Simulation summary

We ran HSE06+D3 on Ba2TiO4 (P21/c) and found that its calculated smallest direct band-gap energy E_g,dir is 6.01 eV.
We ran r2SCAN+rVV10 on chloropyromorphite (Pb5(PO4)3Cl) and found that its calculated smallest direct band-gap energy E_g,dir is 3.99 eV.
We ran RPBE on rock-salt RbBr (Fm-3m) and found that its calculated smallest direct band-gap energy E_g,dir is 4.27 eV. In the lab, it shows a band gap of 7.2 eV.
We ran G₀W₀@PBE on rock-salt PbSe (geometry from r2SCAN plus rVV10 nonlocal correlation) and found that its calculated smallest direct band-gap energy E_g,dir is 0.73 eV. In experiments on PbSe (Fm-3m), the smallest direct gap is 0.29 eV (rocksalt, 300 K, direct).
When GaF3 (R-3c) (r²SCAN-relaxed geometry) is calculated with PBE0, the calculated smallest direct band-gap energy E_g,dir is 8.53 eV. As measured, GaF3 (R-3c) has a band gap of 9.8 eV.
We ran LAK on beta-Ga2Se3 and found that its calculated smallest direct band-gap energy E_g,dir is 1.77 eV. As measured, it has a band gap of 1.98 eV (β, 300 K, electrical).
When K4Nb6O17 (Pna21) is calculated with HSE06, the calculated smallest direct band-gap energy E_g,dir is 4.39 eV. In experiments on K4Nb6O17 (Pna21), the band gap is 3.4 eV (layered structure).
We ran PBE+U on MnGeP2 (I-42d) and found that its calculated smallest direct band-gap energy E_g,dir is 1.75 eV.
When CaTaO2N (Pmc2_1) is calculated with revTPSS, the calculated smallest direct band-gap energy E_g,dir is 1.71 eV. In the lab, CaTaO2N (alloy, Pnma) shows a band gap of 2.6 eV.
When Cs2MgSn3Se8 (P2_12_12_1) is calculated with HSE06, corrected for spin-orbit coupling (remark: it relaxed far from the starting structure), the calculated smallest direct band-gap energy E_g,dir is 2.46 eV. When it is measured, the band gap is 1.92 eV (orthorhombic).
When chalcopyrite CuAlS2 is calculated with PBEsol, the calculated smallest direct band-gap energy E_g,dir is 1.75 eV. In experiments on CuAlS2 (I-42d), the band gap is 3.45 eV.
We ran HSE06+D3 on triclinic Ag2Mo2O7 and found that its calculated smallest direct band-gap energy E_g,dir is 3.32 eV. In experiments on it, the smallest direct gap is 2.71 eV (diffuse reflectance).